4H-barium manganite was studied in G₀W₀@HSE06, where its smallest same-spin direct gap from G0W0 on top of HSE06 equals 3.95 eV, its spin splitting of the conduction band edge (HSE06+G0W0) equals 0.00 eV, its HSE06+G0W0 band gap equals 3.95 eV and its VBM exchange splitting ΔEex (G₀W₀/HSE06) equals 0.00 eV.

marcasite-type OsP2 (Pnnm) was studied in HSE06 hybrid DFT, where its computed energy gap equals 1.44 eV. When OsP2 (Pnnm) is measured, the band gap is 1.2 eV (powder, 300 K, optical reflectance).

Within r2SCAN meta-GGA, CuRuO4 (Cmmm) is found to have a modulus of elasticity in shear of 87 GPa and an E of 229 GPa.

ZnAlBS4 (I-4) was studied in r2SCAN meta-GGA, where its volumetric mass density equals 2.93 g/cm^3, its signed distance to the hull of all other phases (positive above) equals 28 meV/atom and its cohesion energy equals 4.19 eV/atom.

YVFe11 (Imm2) was studied in r2SCAN+DMFT at 600 K with a fixed double counting, paramagnetic, where its paramagnetic DMFT band gap equals 0.0 eV, its largest equal-time local moment along one axis in DMFT equals 2.33 μB and its maximum single-axis long-lived local moment of the paramagnetic phase from DMFT equals 1.63 μB.

Within HSE06 hybrid DFT, K2S3 (Cmc21) is found to have a computed minimum direct energy gap of 2.42 eV.

ZrFeCo (Imma) was studied in r2SCAN+DMFT at 600 K with a fixed double counting, paramagnetic, where its paramagnetic DMFT band gap equals 0.0 eV and its DMFT local moment m_loc on long timescales equals 0.85 μB.

Within HSE06 hybrid DFT, Ca2NI (R-3m) is found to have a computed minimum direct energy gap of 3.46 eV and a computed band gap including spin-orbit coupling of 3.14 eV.

Ba3In4Bi4 (Immm) was studied in HSE06 with spin-orbit coupling, where its computed energy gap equals 0.00 eV.

Hf2ZnB2 (Cmmm) was studied in r2SCAN meta-GGA, where its volumetric mass density equals 11.36 g/cm^3, its signed distance to the hull of all other phases (positive above) equals -11 meV/atom, its cohesion energy equals 6.09 eV/atom and its N(EF) equals 0.19 per eV per atom.

Within r2SCAN meta-GGA, TiAl2 (I4_1/amd) is found to have a computed energy gap of 0.00 eV.

Cd3Al2Si3O12 (Ia-3d) was studied in PBE0, where its volume equals 10.3 Å³ per atom. Experiment gives it a volume of 10.16 Å³/atom (diffraction).